Computed values

| crystal | space group | case | theory | result | lab value |
|---|---|---|---|---|---|
| Janus SnSSe | P3m1, No. 156 | nanosheet, 4L | DFT (r2SCAN) | computed band-gap energy 0.73 eV | SnSSe (alloy, P-3m1): band gap 1.59 eV (nanostructure, diffuse reflectance) |
| NaBeAs(11-20) | P6<sub>3</sub>/mmc, No. 194 | thickness t = 3.8 Å | DFT (PBEsol) | nearest-neighbor distance averaged over all atoms 2.312 angstrom; vertical distance between the film's topmost and bottommost nuclei 2.416 angstrom; minimum distance between any two atoms 2.075 angstrom | - |